Computed values

* monoclinic K<sub>5</sub>AuIBr<sub>3</sub> in No. 8: DFT-PBEsol electron band mass 0.90 mₑ
* rhombohedral vanadium rhodium carbide (V<sub>2</sub>RhC) in No. 166: DFT-r2SCAN phonon-limited in-plane resistivity ρ<sub>ab</sub> at room temperature 18.98 micro-ohm cm, c-axis electron-phonon resistivity at room temperature 74.75 micro-ohm cm, λ<sub>ep</sub> 0.660, electronic MFP λ<sub>e</sub> (T = 300 K) 3.458 nm
* monoclinic strontium calcium zinc phosphide (Sr<sub>2</sub>CaZn<sub>2</sub>P<sub>4</sub>) in No. 12: r²SCAN50 (remark: doubtful: it includes the strain energy of another functional's geometry) E<sub>mix</sub> (ref. Sr<sub>3</sub>Zn<sub>2</sub>P<sub>4</sub> and Ca<sub>3</sub>Zn<sub>2</sub>P<sub>4</sub>, both C2/m) -13.17 meV atom⁻¹
* stannite Cu2CdGeSe4 in I-42m, -0.8% uniaxial strain along [100]: HSE12s V/N 23 A^3/atom
* Cu2ZnSiSe2Te2 in Fmm2: HISS V/N 24 A^3/atom
* WMoPtAl in F-43m: DFT-HSE06 (remark: without LO-TO splitting) ω<sub>max</sub>(Γ) 298 cm-1
* CaBi2SnO6 in R3, -0.5% uniaxial strain along [11-20]: DFT-PBEsol computed band gap 3.0 eV
* hexagonal magnesium yttrium palladium silicide (Mg<sub>3</sub>Y<sub>3</sub>PdSi<sub>2</sub>) in No. 189: DFT-HSE06 (remark: doubtful: it includes the strain energy of another functional's geometry) ΔE<sub>f</sub> -0.8 eV/atom
* monoclinic intermetallic NiTi in No. 11: DFT-PBEsol (remark: without LO-TO splitting) ω<sub>max</sub>(Γ) 253 cm-1
* 2H-CuAlO2 in P63/mmc, -2.4% biaxial strain in the (11-20) plane: r²SCAN+D3(BJ)-ATM lowest optical phonon frequency at Γ (imaginary shown as negative) 59.24 cm-1, average electronic part of the relative permittivity 5.306, zero-frequency electronic refractive index (directional average) 2.303; vs lab value: unstrained CuAlO2 (R-3m): electronic permittivity 3.6 (single crystal, along c, refractive index from interference fringes)
* tetragonal intermetallic WCuAl<sub>2</sub> in No. 139: DFT-HSE06 near-Fermi-level density of states (DOS, window half-width ≈ 0.2 eV) 0.753 states/eV per atom, avg. Fermi velocity v<sub>F</sub> 2.949 10⁵ m/s, G<sub>Hill</sub> 65.02 GPa, VRH Young's modulus 172.4 GPa, elastic tensor component C<sub>11</sub> 219.5 GPa, elastic tensor component C<sub>12</sub> 166.3 GPa
* rammelsbergite (nickel diarsenide) in No. 58: WC computed band gap 0.0 eV; vs lab value: band gap 0.05 eV (β, rammelsbergite, marcasite type, ceramic, approximate thermal gap from 400-500 K data, sintered sample, resistivity versus temperature)
* trigonal zirconium manganese oxide (ZrMn<sub>2</sub>O<sub>6</sub>) in No. 162: DFT-HSE06 (remark: not the ground state) computed band gap 3.5 eV
* rhombohedral RbHg<sub>4</sub>P<sub>2</sub>Bi in No. 166: PET-MAD-S 1.6 (machine-learned potential) B<sub>0</sub> 38 GPa
* Mo4Cu in I4/m: DFT-PBEsol (remark: doubtful: the average over energy may be far from the value at the Fermi level itself, and can even change the other way) near-Fermi-level density of states (DOS, window half-width ≈ 0.2 eV) 0.860 states/eV per atom
* monoclinic tin zirconium fluoride (Sn<sub>2</sub>ZrF<sub>8</sub>) in No. 12, +1.2% equibiaxial strain in (001): rVV10 (remark: without LO-TO splitting) ω<sub>max</sub>(Γ) 560 cm-1
* cubic intermetallic InNiSn in No. 216: DFT-PBEsol elastic tensor component C<sub>44</sub> 40.35 GPa, Poisson's ratio (Voigt–Reuss–Hill average) 0.299, longitudinal wave velocity of the polycrystalline aggregate 4.252 km/s, transverse elastic wave velocity in the polycrystal 2.278 km/s, Θ<sub>D</sub> (elastic) 282.4 K
* trigonal SnSi<sub>5</sub>C<sub>6</sub> in No. 156, -0.8% equibiaxial strain in (0001): DFT-r2SCAN computed lowest direct band-gap energy E<sub>dir</sub> 2.770 eV
* AgRhSe2 in R-3m: HSEsol computed band gap 0.4 eV
* monoclinic intermetallic Sr<sub>2</sub>AgIn<sub>3</sub> in No. 8: TPSS (remark: doubtful: it includes the strain energy of another functional's geometry) ΔE<sub>f</sub> -0.4 eV/atom
* trigonal calcium aluminum carbide (CaAl<sub>2</sub>C<sub>2</sub>) in No. 164: DFT-r2SCAN ΔE<sub>f</sub> -0.4 eV/atom
* MgHg4STe4 in I-4m2, +1.5% biaxial strain in the (001) plane: DFT-PBEsol lowest optical phonon frequency at Γ (imaginary shown as negative) 15.04 cm-1
* orthorhombic intermetallic Y<sub>2</sub>Ni<sub>2</sub>Ga in No. 71, +1.5% equibiaxial strain in (001): DFT-r2SCAN lowest optical phonon frequency at Γ (imaginary shown as negative) 125.4 cm-1
* tetragonal In<sub>2</sub>AlP<sub>2</sub>As in No. 119: DFT-PBEsol (remark: without LO-TO splitting) ω<sub>max</sub>(Γ) 394 cm-1